Task: estimate the r²SCAN0 result for LaYO2(O2) [P2_1/m, no. 11] (remark: without LO-TO splitting).
Answer: top zone-centre optical mode 920 cm-1

Q: What does PBE0 give for MgAl2O4 spinel [Fd-3m] (remark: without LO-TO splitting)?
A: The top zone-centre optical mode is 774 cm-1.
As measured, MgAl2O4 (Fd-3m) has a highest zone-centre phonon of 768 cm⁻¹ (cubic spinel, single crystal, confocal Raman).

Task: estimate the r²SCANh result for Sr2Ti3O8 [Cmmm, no. 65] (remark: without LO-TO splitting).
Answer: top zone-centre optical mode 784 cm-1

Q: What does r²SCANh give for YInO3 [P6_3cm, no. 185] (remark: without LO-TO splitting)?
A: The top zone-centre optical mode is 652 cm-1.
As measured, it has a highest zone-centre phonon of 611 cm⁻¹ (powder, 295 K, Raman).

Task: estimate the HSE06 result for BaCaTi2O6 [Amm2, no. 38] (remark: without LO-TO splitting).
Answer: top zone-centre optical mode 831 cm-1

Task: estimate the r²SCANh result for RbBa2Ta3O10 [P4/mmm, no. 123] (remark: without LO-TO splitting).
Answer: top zone-centre optical mode 967 cm-1

Q: What does r²SCANh give for CdAlSbTe [Pca2_1, no. 29] (remark: without LO-TO splitting)?
A: The top zone-centre optical mode is 320 cm-1.

Task: estimate the HSE06 result for In2Mo3O12 [Pbcn, no. 60] (remark: without LO-TO splitting).
Answer: top zone-centre optical mode 1036 cm-1

Q: What does r²SCAN+U give for KBaGdMo3O12 [Cc] (remark: without LO-TO splitting)?
A: The top zone-centre optical mode is 956 cm-1.

Task: estimate the HSEsol result for GaAl4Sb5 [Imm2, no. 44] (remark: without LO-TO splitting).
Answer: top zone-centre optical mode 331 cm-1

Task: estimate the r²SCAN+rVV10 result for chalcopyrite AgGaTe2 (remark: without LO-TO splitting).
Answer: top zone-centre optical mode 205 cm-1

Task: estimate the r²SCANh result for Ag3Cu3P2S8 [P1] (remark: without LO-TO splitting).
Answer: top zone-centre optical mode 534 cm-1

Task: estimate the r²SCAN+U result for CaV2O6 [C2/m] (remark: without LO-TO splitting).
Answer: top zone-centre optical mode 1001 cm-1
In the lab, it shows a highest zone-centre phonon of 958 cm⁻¹ (powder, Raman spectroscopy).

Q: What does r2SCAN give for CaIn2O4 [Fd-3m] (remark: without LO-TO splitting)?
A: The top zone-centre optical mode is 598 cm-1.

Task: estimate the r²SCAN+rVV10 result for CdIn3AsTe4 [P1, no. 1] (remark: without LO-TO splitting).
Answer: top zone-centre optical mode 218 cm-1

Q: What does r²SCANh give for Bi2TiO5 [Cmc21] (remark: without LO-TO splitting)?
A: The top zone-centre optical mode is 887 cm-1.

Q: What does r2SCAN give for Ca2ScRuO6 [P2_1/c, no. 14] (remark: without LO-TO splitting)?
A: The top zone-centre optical mode is 764 cm-1.

Task: estimate the HSE06 result for AlNbO4 [P2/c, no. 13] (remark: without LO-TO splitting).
Answer: top zone-centre optical mode 861 cm-1

Task: estimate the r2SCAN result for zircon-type ScAsO4 (remark: without LO-TO splitting).
Answer: top zone-centre optical mode 912 cm-1

Q: What does r²SCAN+U give for betaI-Li2CoSiO4 (remark: without LO-TO splitting)?
A: The top zone-centre optical mode is 1003 cm-1.

Task: estimate the r2SCAN result for Sc2GeO5 [Amm2, no. 38] (remark: without LO-TO splitting).
Answer: top zone-centre optical mode 779 cm-1

Q: What does r2SCAN give for Sr3Al3Ge2SbO14 [P321, no. 150] (remark: without LO-TO splitting)?
A: The top zone-centre optical mode is 879 cm-1.

Q: What does r²SCAN+D4 give for hexagonal GaTe (remark: without LO-TO splitting)?
A: The top zone-centre optical mode is 288 cm-1.
Experimentally, GaTe (P63/mmc) has a highest zone-centre phonon of 287 cm⁻¹ (by Raman spectroscopy, on a film).

Task: estimate the r²SCAN0 result for MgSiO3 [Pbcn, no. 60] (remark: without LO-TO splitting).
Answer: top zone-centre optical mode 1192 cm-1
Experimentally, MgSiO3 (R-3) has a highest zone-centre phonon of 802 cm⁻¹ (powder, 293 K, Raman spectroscopy).